Simulation summary

Within DFT (r2SCAN), rhombohedral TiScH₆ (R-3m) is found to have a volume of 6 Å³/atom.
TlLaHg6Ti8O24 (Pm-3) was studied in r2SCAN+rVV10, where its volume equals 11 Å³/atom.
Experiment gives BaS (Fm-3m) a volume of 32.58 Å³/atom (diffraction). rock-salt BaS (Fm-3m) was studied in DFT (r2SCAN), where its volume equals 33 Å³/atom.
monoclinic Pd₃PbO₈ (Pm) was studied in DFT (r2SCAN), where its volume equals 13 Å³/atom.
Li2MgSnTe4 (Pm) was studied in r2SCAN+rVV10, where its volume equals 30 Å³/atom.
orthorhombic NiWB (Pnma) was studied in DFT (r2SCAN), where its volume equals 10 Å³/atom.
Within DFT (r2SCAN), orthorhombic Fe₂MnB₄ (Immm) is found to have a volume of 8 Å³/atom.
Within DFT (r2SCAN), orthorhombic Hf₂SrN₃ (Immm) is found to have a volume of 13 Å³/atom.
cubic Au₆RhLi₄Si₆ (Im-3m) was studied in DFT (r2SCAN), where its volume equals 16 Å³/atom.
cubic Ti₃MgN₄ (Pm-3m) was studied in DFT (r2SCAN), where its volume equals 9 Å³/atom.
Within DFT (r2SCAN), hexagonal SnHf₂B (P6₃/mmc) is found to have a volume of 19 Å³/atom.
In experiments on K2SnTe3 (Cmce), the volume is 36.01 Å³/atom (170 K, diffraction). K2SnTe3 (Cmcm) was studied in DFT (r2SCAN), where its volume equals 41 Å³/atom.